First-principles data

GGA-PBEsol predicts that In4Ga2P3As3 (No. 8) (sheared by +3.6% between the [001] and [010] axes) has a ΔE vs. the undeformed cell of 2.282 meV/atom and a shearing stress (τ) of 0.817 GPa.
MACE-MPA-0 (machine-learned potential) predicts that Ti2V2Si3Ge (Pm) (+1.2% uniaxial strain along [100]) has a volume of 14.3 Å^3/atom.
GGA-PBE gives Ga5AlP3Sb3 (P3m1) a heat of formation of -0.22 eV per atom.
r²SCAN predicts that PtPdNi2Si2Ge2 (No. 6) has a volume of 14.1 Å^3/atom.
MACE-MPA-0 (machine-learned potential) predicts that CrTiCN (Cm) has a volume of 8.8 Å^3/atom.
optB88-vdW predicts that Pd2Ni5 intermetallic (No. 71) (in the Fe2Ni5 lattice) has a mean density of states in a window of roughly ±0.2 eV centred on EF of 1.551 states/eV per atom, a spin polarization near the Fermi level of -73.51 % and a largest local magnetic moment (spin contribution) of 0.659 Bohr magnetons.
PBE0@PBE gives cesium rubidium yttrium fluoride (Cs2RbYF6) (No. 225) a theoretical E_gap of 9.53 eV.
Experimentally, Mg0.5Zn0.5O (alloy) has a band gap of 4.5 eV (film). GW (G0W0@LDA) predicts that magnesium zinc oxide (MgZnO2) (No. 156) (under uniaxial strain of -1.5% in the [1-100] direction) has a theoretical E_gap of 3.63 eV.
PET-OMAD-S (machine-learned potential) gives Mo6IrAu intermetallic (No. 200) a lowest zone-center optical phonon frequency (negative if imaginary) of 82.68 cm-1.
GGA-PBEsol predicts that RuCoNi2 intermetallic (No. 12) has a mean density of states in a window of roughly ±0.2 eV centred on EF of 1.610 states/eV per atom and an average vF of 2.220 10⁵ m/s.
GGA-PBEsol predicts that Sr2CoTeO6 (No. 87) has a density ρ of 6.153 g/cm³, a ⟨dNN⟩ of 2.084 angstrom, an a-axis length of 5.549 angstrom, a c of 8.024 angstrom and an average Co-site bond length (6 nearest neighbors) of 2.045 angstrom.
PET-OMat-S (machine-learned potential) gives PbSi4C5 (No. 82) a heat of formation of 0.13 eV per atom.
PBE+D3(BJ) gives a two-dimensional crystal of gold antimonide (AuSb) a mean density of states in a window of roughly ±0.2 eV centred on EF of 0.750 states/eV per atom.
HSE03 predicts that Na3ScF2I4 (No. 139) has a theoretical E_gap of 3.62 eV.
EAM (force field) gives Au3Cu (Pm-3m) (+2% uniaxial strain along [001], other dimensions held) a ΔE vs. the undeformed cell of 3.533 meV/atom and an axial stress under uniaxial loading (tensile positive) of 3.536 GPa.
LDA gives La2YCu3O6 (C2/m) a theoretical minimum vertical band gap of 2.490 eV.
LDA gives gallium aluminum oxide (GaAlO3) (No. 161) a hole effective mass (harmonic mean over directions) of 1.447 m_e.
GGA-PBEsol predicts that a two-dimensional crystal of SnBiSbTe4 has an a-axis length of 4.321 angstrom, a ⟨dNN⟩ of 3.053 angstrom and a separation of the outermost nuclei along the surface normal of 11.09 angstrom.
r²SCAN predicts that a two-dimensional crystal of platinum diselenide (PtSe2) has a theoretical minimum vertical band gap of 1.813 eV.
PET-OMAD-S (machine-learned potential) predicts that a two-dimensional crystal of zirconium tin selenide (ZrSnSe4) (uniaxial ε = -1% along the shortest lattice translation) has a ΔE vs. the undeformed cell of 0.750 meV/atom and a σ2D (uniaxial, tensile positive) of -0.586 N/m.
GGA-PBEsol gives sodium chloride (Na2Cl3) (No. 167) a mean density of states in a window of roughly ±0.2 eV centred on EF of 0.762 states/eV per atom.
Experimentally, SiC (phase not stated) has a density of 3.22 g/cm³ (true density). rev-vdW-DF2 predicts that silicon carbide (SiC) (No. 156) has an a-axis length of 2.743 angstrom, a c of 10.15 angstrom, a density ρ of 3.022 g/cm³, a ⟨dNN⟩ of 1.809 angstrom and a minimum Si–neighbor distance d_min of 1.805 angstrom.
PW91 gives K2WCl6 (Fm-3m) a volume of 27.6 Å^3/atom.
GGA-PBEsol predicts that tungsten molybdenum nitride (W2Mo3N5) (No. 187) (+0.8% equibiaxial strain in (0001)) has an a-axis length of 2.868 angstrom, a c of 14.19 angstrom, a density ρ of 11.92 g/cm³, a ⟨dNN⟩ of 2.165 angstrom, a distance from nitrogen to the closest atom in its first coordination shell of 2.150 angstrom and a distance from nitrogen to the furthest atom in its first coordination sphere of 2.218 angstrom.
GGA-PBEsol gives zinc-blende gallium arsenide ((110) biaxial strain, ε∥ = +2%, ε⊥ = 0) a ΔE vs. the undeformed cell of 8.753 meV/atom and a mean in-plane stress σ∥ (positive = tensile) of 3.117 GPa.
In experiments on unstrained GaN (hexagonal, P63mc), the refractive index is 2.4. In experiments on unstrained GaN (wurtzite, P63mc), the electronic permittivity is 5.35 (high-frequency). GGA-PBEsol predicts that alpha-gallium nitride (+0.5% equibiaxial strain in (0001)) has a lowest zone-center optical phonon frequency (negative if imaginary) of 138.9 cm-1, a mean electronic dielectric constant ε∞ of 5.886 and a long-wavelength index of refraction (isotropic average) of 2.426.
In experiments on unstrained WSe2 (P63/mmc), the volume is 20.15 Å³/atom (diffraction). GFN1-xTB (tight binding) predicts that 2H-tungsten diselenide (+2% equibiaxial strain in (0001)) has a volume of 19.5 Å^3/atom.
Experiment gives ZrO2 (P21/c) a formation enthalpy of -261.5 kcal/mol (monoclinic, 298 K). GGA-PBE gives monoclinic zirconia (remark: doubtful) a heat of formation of -3.46 eV per atom.
revPBE+D3 predicts that Hg3SSeTe (No. 156) has a heat of formation of -0.25 eV per atom.
MACE-MPA-0 (machine-learned potential) predicts that YSc3AlInN6 (No. 25) (under uniaxial strain of +0.8% in the [100] direction) has a volume of 11.9 Å^3/atom.
Experiment gives unstrained NaFeO2 (β, Pna21) an ordered moment of 4.2 μB (for Fe, 290 K). GGA-PBEsol predicts that sodium ferrite (NaFeO2) (No. 12) (under uniaxial strain of -1% in the [001] direction) has a largest local magnetic moment (spin contribution) of 3.629 Bohr magnetons, a ΔE vs. the undeformed cell of 0.667 meV/atom and an axial stress under uniaxial loading (tensile positive) of -1.771 GPa.
PET-MAD-S 1.6 (machine-learned potential) predicts that cadmium zinc oxide (CdZnO2) (No. 160) (+1.5% equibiaxial strain in (10-10)) (remark: without LO-TO splitting) has a highest Γ-point phonon frequency of 542 cm-1.